First-principles data

PtPb, (10-10) film, about 11 Å thick, with Bi for the outermost Pb
functional: PBE
avg. NN distance r_NN: 2.797 angstrom
height difference Δz between the highest and lowest atoms: 9.751 angstrom
d_NN between a substituted site and the rest of the film: 2.857 angstrom

LiSbO2 [P4mm, tetragonal], free-standing 2D crystal, 3L
functional: rev-vdW-DF2
hole effective mass m_h* harmonically averaged over directions: 0.727 m₀

InGa3PSb3 [Cm]
functional: MACE-MPA-0 (machine-learned potential)
bulk modulus K: 48 GPa

B2 cobalt monoaluminide
functional: PBE
V/N: 12 Å³ per atom

B2 PdIn(110) surface, t_film = 11.5 Å
functional: optB86b-vdW
remark: doubtful: it includes the strain energy of another functional's geometry
surface energy γ: 1.0 J m⁻²

ordered Zr0.5Ti0.5H2 [C2/m, monoclinic]
functional: PBEsol
density of states within about 0.4 eV of the Fermi energy: 0.335 states/eV per atom

C54 titanium digermanide(100) surface [Fddd, orthorhombic], t_film = 5.0 Å
functional: optB88-vdW
density of states within about 0.2 eV of the Fermi energy: 0.734 states/eV per atom

wurtzite germanium carbide [P63mc, hexagonal], P_Ge defect, 1 of 24 replaced
functional: PBE
theoretical width of the largest electronic gap close to E_F: 2.306 eV
theoretical energy gap between occupied and unoccupied states: 0.000 eV

Ti2HfCN2(010) surface [Imm2, orthorhombic], t_film = 4.3 Å
functional: PBE
remark: doubtful: it includes the strain energy of another functional's geometry
surface energy γ: 1.5 J m⁻²

In4AsPO10 [P1]
functional: PBE
bulk modulus K: 77 GPa

ZnSnO3 (zinc tin trioxide) [C2/m, monoclinic]
functional: PBEsol+D3(BJ)
theoretical width of the largest electronic gap close to E_F: 1.553 eV
theoretical energy gap between occupied and unoccupied states: 1.553 eV
experiment: ZnSnO3 (R-3): optical gap 3.7 eV (at an unstated temperature, by optical absorption)

BiSb3Se2TeS3 [Cm, monoclinic]
functional: PBE+D4
V/N: 26 Å³ per atom

monoclinic zirconium oxide [P21/c, monoclinic], V_Zr^× defect, 24 atoms/cell
functional: PBEsol
mean radial shift ⟨Δr⟩ of the defect's first neighbours (negative if inward): 0.227 angstrom
maximum host-atom displacement: 0.861 angstrom

wurtzite SnC [P63mc], (11-20) surface, 5.3 Å film, hydrogen-capped
functional: PBEsol
excess energy per unit surface area vs. the bulk and free H2 molecules: -0.312 J m⁻²

ordered Hf0.25Ti0.75N [Pmmm, orthorhombic], V_Hf^× defect, 32 atoms/cell
functional: PBEsol
density of states within about 0.4 eV of the Fermi energy: 0.386 states/eV per atom

pyrochlore La2Hf2O7 [Fd-3m]
functional: PBE
cell parameter a: 10.83 angstrom
experiment: a = 10.753 Å (pyrochlore, powder, calcined at 1200 °C, synchrotron XRD)

Hf2ZrSe6 [C2/m, monoclinic]
functional: PET-MAD-S 1.6+D3(BJ) (machine-learned potential)
E_f: -1.6 eV per atom

ScSnGeSbSe5 [P3m1, trigonal]
functional: r2SCAN
remark: doubtful: it includes the strain energy of another functional's geometry
E_f: -0.7 eV per atom

Li4CaMgSi2 [R3m]
functional: PBEsol
second-order elastic constant C33: 20.01 GPa
second-order elastic constant C44: 21.65 GPa
Poisson's ratio ν_H in the Hill approximation: 0.236
longitudinal acoustic velocity (polycrystalline average): 5.491 km/s
transverse sound velocity v_t of the polycrystalline aggregate: 3.228 km/s
Debye temperature derived from elastic moduli: 404.5 K

In2Ga4As3N3 [Cm]
functional: PBE
ρ_calc: 5.778 g/cm3
avg. NN distance r_NN: 2.158 angstrom
cell parameter a: 19.64 angstrom
b lattice parameter: 3.727 angstrom
lattice parameter c: 6.089 angstrom
β (conventional cell): 90.78 deg

ordered GaP0.25Sb0.75 [Amm2, orthorhombic]
functional: PBEsol
cell parameter a: 4.207 angstrom
b lattice parameter: 8.422 angstrom
lattice parameter c: 11.89 angstrom

InGa2AsP2 [P4mm]
functional: r2SCAN
remark: doubtful: it includes the strain energy of another functional's geometry
E_f: 0.0 eV per atom

MgCr2O4 [I41/amd], Cl substituting for O, 1 in 16
functional: r2SCAN+rVV10
remark: doubtful: it includes the strain energy of another functional's geometry
ΔE_sub: 4.7 eV

ordered W0.5Mo0.5Ni2 [C2/m, monoclinic]
functional: PBEsol
V/N: 12 Å³ per atom

ScInAl2N4 [Imma], (110) surface, 10.8 Å film
functional: PBEsol
E_vac − E_CBM: 2.9 eV

CoSi2, (111) film, about 9 Å thick, with W for the outermost Si
functional: PBEsol
avg. NN distance r_NN: 2.305 angstrom
height difference Δz between the highest and lowest atoms: 7.879 angstrom
d_NN between a substituted site and the rest of the film: 2.313 angstrom

NaFeAs (sodium iron arsenide) [P4/nmm, tetragonal]
functional: PBE
remark: doubtful
E_f: -0.3 eV per atom

Si3CGe2 [I-4m2], (100) surface, 7.3 Å film, hydrogen-capped
functional: PET-MAD-S 1.6 (machine-learned potential)
excess energy per unit surface area vs. the bulk and free H2 molecules: -0.096 J m⁻²

In, (111) film, about 9 Å thick, with Sb for the outermost In
functional: r2SCAN
remark: doubtful
N(E_F): 0.329 states/eV per atom

C40 chromium disilicide
functional: PBE
cell parameter a: 4.405 angstrom
lattice parameter c: 6.361 angstrom
ρ_calc: 5.042 g/cm3
avg. NN distance r_NN: 2.471 angstrom
min. internuclear distance: 2.470 angstrom
experiment: a = 4.428, c = 6.369 Å (hexagonal C40), density 4.988 g/cm³ (C40, X-ray)

MnP-type chromium(III) phosphide [Pnma, orthorhombic]
functional: PET-OMat-S (machine-learned potential)
V/N: 12 Å³ per atom
experiment: volume 12.47 Å³/atom (diffraction)

LaNi2Ge2 [I4/mmm, tetragonal]
functional: PBEsol
cell parameter a: 4.163 angstrom
lattice parameter c: 9.743 angstrom
experiment: a = 4.187, c = 9.918 Å (CeAl2Ga2 type)